Simulation summary

1. PtFeNi2 (Pmmm): MACE-MPA-0 (machine-learned potential) (remark: not the ground state) volume 13 Å^3/atom
2. trigonal Co2NiAg (P3m1), -1% uniaxial deformation along [0001]: PET-OMat-S (machine-learned potential) volume 13 Å^3/atom
3. ScAl2BN4 (P3m1): r²SCAN+SOC volume 10 Å^3/atom
4. orthorhombic Li12Sc4SO11 (Amm2): DFT (PBEsol) volume 12 Å^3/atom
5. tetragonal SrAl4 (I4/mmm), -1.5% isotropic strain within the (110) plane: PW91 volume 22 Å^3/atom
6. In3P2Sb (P3m1): PBE+D3 volume 29 Å^3/atom
7. tetragonal HfTaGe2 (P4/mmm): r2SCAN meta-GGA volume 19 Å^3/atom
8. rhombohedral ordered MgS0.8Se0.2 (R3m): DFT (PBE) volume 24 Å^3/atom
9. tetragonal ordered PbHf0.5Ti0.5O3 (P4/mmm): DFT (PBEsol) volume 13 Å^3/atom
10. trigonal ordered NbS0.75Se1.25 (P3m1), +1.5% isotropic strain within the (0001) plane: GFN1-xTB (tight binding) volume 17 Å^3/atom
11. rhombohedral Si2C3 (R3m): DFT (PBEsol) volume 9 Å^3/atom
12. trigonal Al3PAs2 (P3m1): DFT-LDA volume 22 Å^3/atom
13. MgO (Fm-3m), at 9 GPa: PBE+D3 volume 9 Å^3/atom; vs lab value: MgO (Fm-3m) at ambient pressure: volume = 9.35 Å³/atom (300 K, diffraction)
14. HfNbCN (C2): r2SCAN meta-GGA volume 12 Å^3/atom
15. orthorhombic ordered In0.25Ga0.25Al0.5Sb (Pmm2), external pressure of 3 GPa: DFT (PBE) volume 30 Å^3/atom
16. trigonal HfSiC2 (P3m1), P3m1-type order, 38% pairs of dissimilar atoms: DFT (PBEsol) volume 13 Å^3/atom
17. orthorhombic TiZrGe (Cmcm), -1.2% isotropic strain within the (001) plane: RPBE volume 19 Å^3/atom
18. Na5EuNbAs4 (Cc): PBE+U volume 27 Å^3/atom
19. rhombohedral Cs3LuF3Br3 (R3m), external pressure of 1 GPa: DFT (PBE) volume 32 Å^3/atom
20. A15 Ti3Ir (Pm-3n), -1% isotropic strain within the (111) plane: r2SCAN meta-GGA volume 16 Å^3/atom; vs lab value: unstrained Ti3Ir (Pm-3n): volume = 15.64 Å³/atom (diffraction)
21. tetragonal ordered Sc0.25In0.25Al0.5N (I-4): DFT (PBEsol) volume 12 Å^3/atom
22. trigonal ordered Ba0.5Ca0.5Sb2O6 (P-31m): MACE-MPA-0+D3(BJ) (machine-learned potential) volume 15 Å^3/atom
23. YHg (Pm-3m): DFT (PBEsol) volume 25 Å^3/atom; vs lab value: volume = 24.96 Å³/atom (diffraction)
24. orthorhombic SnCSi2O8 (Pmmm): DFT (PBEsol) volume 9 Å^3/atom
25. Sr2TiHfO6 (Amm2), -2% biaxial strain in the (001) plane: PET-OMAD-S+D3(BJ) (machine-learned potential) volume 12 Å^3/atom
26. monoclinic TiSn3S4Se4 (C2/m): SevenNet-l3i5 (machine-learned potential) volume 25 Å^3/atom
27. rhombohedral IrCo (R-3m): PET-OMat-S (machine-learned potential) volume 13 Å^3/atom
28. orthorhombic ordered In0.5Ga0.25Al0.25Sb (Pmm2), +1% uniaxial deformation along [010]: DFT-LDA volume 31 Å^3/atom
29. orthorhombic TiPdSi2 (Pmn21), -1% uniaxial deformation along [001]: DFT (PBEsol) volume 14 Å^3/atom
30. Hf8C5 (R-3m): SevenNet-0 (machine-learned potential) volume 15 Å^3/atom
31. VSnS4 (P3m1): PET-OMat-S+D3(BJ) (machine-learned potential) volume 20 Å^3/atom
32. rhombohedral ordered Mg0.2Zn0.8S0.8Se0.2 (R3m), +1.5% isotropic strain within the (10-10) plane: PBEsol+D3 volume 21 Å^3/atom